r²SCAN+rVV10 predicts that PtIrTe3 (R-3m) has an atomic volume of 23.7 Å3/atom.
r²SCAN gives Zn(N3)2 (C2) an atomic volume of 14.1 Å3/atom.
r²SCAN predicts that YAu3 (Pmmn) has an atomic volume of 19.8 Å3/atom.
In experiments on LaBO3 (P21/m), the volume is 12.86 Å³/atom (diffraction). HSE gives H-lanthanum borate an atomic volume of 12.9 Å3/atom.
r²SCAN predicts that SbSe2 (C2/m) has an atomic volume of 28.9 Å3/atom.
As measured, LaGeBO5 (P31) has a volume of 12.23 Å³/atom (diffraction). r²SCAN gives LaGeBO5 (P31) an atomic volume of 12.2 Å3/atom.
r²SCAN+rVV10 gives Ba4Ge2Te5Se3 (P1) an atomic volume of 35.0 Å3/atom.
r²SCAN predicts that SrRhAl4 (Pmma) has an atomic volume of 19.7 Å3/atom.
Measurements on BaZnF4 (Cmc21) find a volume of 14.79 Å³/atom (10 K, diffraction). r²SCAN+rVV10 predicts that BaZnF4 (Cmc21) has an atomic volume of 14.5 Å3/atom.
r²SCAN predicts that cesium bismuth molybdate (P2/c) has an atomic volume of 16.9 Å3/atom.
r²SCAN predicts that Ag3SbS4 (Pmn21) has an atomic volume of 24.2 Å3/atom.
r²SCAN+U gives Zn2NiSeO6 (C2/c) an atomic volume of 10.5 Å3/atom.
Experiment gives TlS (I4/mcm) a volume of 25.76 Å³/atom (diffraction). r²SCAN+rVV10 predicts that tetragonal thallium monosulfide (I4/mcm) has an atomic volume of 25.9 Å3/atom.
r²SCAN+rVV10 gives BaCuTeF (P4/nmm) an atomic volume of 22.5 Å3/atom.
r²SCANh predicts that Cs2Mg3Te4 (Ibam) has an atomic volume of 38.4 Å3/atom.
GGA-PBEsol gives Mg2Ni3Sn2 (R3m) an atomic volume of 15.8 Å3/atom.
r²SCAN+rVV10 predicts that BiIn2Te3 (P-3m1) has an atomic volume of 31.4 Å3/atom.
r²SCAN predicts that Ba4Bi2O (I4mm) has an atomic volume of 37.9 Å3/atom.
r²SCAN gives potassium pentazolate (Cmcm) an atomic volume of 15.9 Å3/atom.
r²SCAN gives YHS (P-6m2) an atomic volume of 15.2 Å3/atom.
r²SCAN+D4 predicts that AgV3O8 (P21/m) has an atomic volume of 12.2 Å3/atom.
r²SCAN+rVV10 gives arsenic pentasulfide (Fdd2) an atomic volume of 27.4 Å3/atom.
When KPO3 (Pnma) is measured, the volume is 17.11 Å³/atom (diffraction). HSE gives potassium metaphosphate (Pnma) an atomic volume of 16.7 Å3/atom.
r²SCAN gives ScCu3Al2 (P63/mmc) an atomic volume of 14.5 Å3/atom.